compound	space group	system	theory	remark	result	experiment
IrCo2Pt	I-4m2	-0.5% biaxial strain in the (100) plane	SevenNet-0 (machine-learned potential)	-	average volume per atom 13.0 Å3/atom	-
orthorhombic Ag8SnSe6	-	-1.5% biaxial strain in the (001) plane	PBE	-	longest Se bond length in the first coordination shell 3.036 Å; relative change in the (001) interplanar spacing 2.262 %	-
tetragonal ZrMoC2	P4/mmm	+2.25% uniaxial strain along [001], other dimensions held	PET-OMAD-S (machine-learned potential)	-	strain energy 9.665 meV per atom; longitudinal stress in uniaxial tension (+) or compression (−) 11.52 GPa	-
monoclinic Ag2Cu3InSn2	Pm	-	vdW-DF-cx	-	calculated band-gap energy 0.00 eV	-
trigonal ordered Sn0.25Si0.75O2	P3	-	HSE06	-	calculated minimum direct band gap 5.188 eV	-
tetragonal ordered Ta0.5Nb0.5Ru3	P4/mmm	-	r2SCAN	-	formation energy per atom -0.18 eV/atom	-
fluorite-type cobalt disilicide	Fm-3m	-	r2SCAN+rVV10	-	average volume per atom 12.5 Å3/atom	volume = 12.87 Å³/atom (diffraction)
trigonal ordered Mg0.5Zn0.5O	P3m1	+0.8% biaxial strain in the (0001) plane	PBE	without LO-TO splitting	top zone-centre optical mode 510 cm-1	-